Computed values

Task: estimate the PET-OMAD-S (machine-learned potential) result for Ta2MoVC4 (space group R-3m) (+1% biaxial strain in the (0001) plane).
Answer: atomic volume 10 Å³ per atom

Task: estimate the PBE+D3(BJ) result for MoSeTe (space group P-3m1) (biaxial ε_∥ = -1.2%, (0001) plane).
Answer: atomic volume 21 Å³ per atom

Task: estimate the PET-OMAD-S+D3(BJ) (machine-learned potential) result for wurtzite cadmium selenide (space group P63mc).
Answer: atomic volume 27 Å³ per atom
As measured, it has a volume of 28.05 Å³/atom (diffraction).

Q: What does GGA-PBE give for V2Pd3Sb4 (space group P63/mmc)?
A: The atomic volume is 20 Å³ per atom.

Q: What does GFN1-xTB (tight binding) give for 3R-MoSSe (space group R3m) (remark: doubtful: it relaxed to a cell whose proportions differ from the given one's by over 8%)?
A: The atomic volume is 19 Å³ per atom.

Task: estimate the MACE-MPA-0+D3(BJ) (machine-learned potential) result for ordered MgS0.5Se0.5 (space group P-4m2).
Answer: atomic volume 24 Å³ per atom

Task: estimate the vdW-DF result for cubic lead titanate.
Answer: atomic volume 13 Å³ per atom
Measurements on PbTiO3 (P4mm) find a volume of 12.68 Å³/atom (298 K, diffraction).

Task: estimate the PET-OMat-S (machine-learned potential) result for ordered Sc0.75Ga0.25N (space group P4/mmm).
Answer: atomic volume 11 Å³ per atom

Task: estimate the GGA-PBE result for CdSnN2 (space group P3m1).
Answer: atomic volume 16 Å³ per atom

Q: What does MACE-MPA-0 (machine-learned potential) give for ordered AlP0.5Sb0.5 (space group R3m) (biaxial ε_∥ = +1%, (0001) plane)?
A: The atomic volume is 25 Å³ per atom.

Q: What does GGA-PBE give for Al6TaW (space group C2/m)?
A: The atomic volume is 16 Å³ per atom.

Q: What does DFT-LDA give for ordered Sn0.5Ge0.25Si0.25 (space group C2/m)?
A: The atomic volume is 26 Å³ per atom.

Q: What does GGA-PBEsol give for InGaO3 (space group R32) (uniaxial strain ε = -0.75% along [0001])?
A: The atomic volume is 11 Å³ per atom.
Experiment gives unstrained InGaO3 (P63/mmc) a volume of 11.42 Å³/atom (diffraction).

Task: estimate the PBE+D3(BJ)-ATM result for LuOBiS2 (space group P4/nmm).
Answer: atomic volume 21 Å³ per atom

Q: What does PBE+U give for SnZn5LaEu (space group Cmcm)?
A: The atomic volume is 22 Å³ per atom.

Q: What does GGA-PBEsol give for SnHfSr2O6 (space group P4/mmm)?
A: The atomic volume is 14 Å³ per atom.

Q: What does GGA-PBE give for HgSr2B2O6 (space group R-3m)?
A: The atomic volume is 14 Å³ per atom.

Task: estimate the PET-OMat-S+D3(BJ) (machine-learned potential) result for WSeTe (space group P63mc) (biaxial ε_∥ = +0.75%, (0001) plane).
Answer: atomic volume 22 Å³ per atom

Q: What does GGA-PBEsol give for ordered Hf0.5Ti0.5O2 (space group P21/c) (uniaxial strain ε = -2% along [100])?
A: The atomic volume is 11 Å³ per atom.

Q: What does PET-MAD-S 1.6 (machine-learned potential) give for TaNbN2 (space group P3m1)?
A: The atomic volume is 13 Å³ per atom.

Task: estimate the GGA-PBEsol result for KVS2 (space group R3m).
Answer: atomic volume 20 Å³ per atom

Q: What does SevenNet-0 (machine-learned potential) give for Ga4TeSeS2 (space group Fmm2)?
A: The atomic volume is 25 Å³ per atom.

Q: What does GGA-PBEsol give for HgZnSSe (space group P3m1) (-3.6% biaxial strain in the (10-10) plane)?
A: The atomic volume is 23 Å³ per atom.

Task: estimate the EAM (force field) result for TiWCo6 (space group P4/mmm) (+1.5% biaxial strain in the (001) plane).
Answer: atomic volume 12 Å³ per atom

Task: estimate the MACE-MPA-0 (machine-learned potential) result for CoRh (space group P3m1) (biaxial ε_∥ = +2.4%, (0001) plane).
Answer: atomic volume 13 Å³ per atom

Q: What does PBE+U give for Pt2EuGe (space group Pnma)?
A: The atomic volume is 20 Å³ per atom.

Q: What does r2SCAN meta-GGA give for HgCd5S3Te3 (space group P3m1) (biaxial ε_∥ = +1%, (11-20) plane)?
A: The atomic volume is 31 Å³ per atom.

Task: estimate the rVV10 result for AlB3Sb4 (space group Amm2).
Answer: atomic volume 26 Å³ per atom

Q: What does GGA-PBEsol give for β-gallium oxide?
A: The atomic volume is 11 Å³ per atom.
In the lab, Ga2O3 (C2/m) shows a volume of 10.44 Å³/atom (273 K, diffraction).

Q: What does CHGNet 0.3.0 (machine-learned potential) give for m-Ni4B3 (biaxial ε_∥ = +2%, (100) plane)?
A: The atomic volume is 9 Å³ per atom.
Experimentally, unstrained Ni4B3 (C2/c) has a volume of 8.52 Å³/atom (diffraction).

Q: What does vdW-DF-C09 give for PtHfSe4 (space group P2/m)?
A: The atomic volume is 23 Å³ per atom.

Q: What does DFT-LDA give for ZrCdCSe (space group P3m1) (uniaxial strain ε = -1% along [0001])?
A: The atomic volume is 21 Å³ per atom.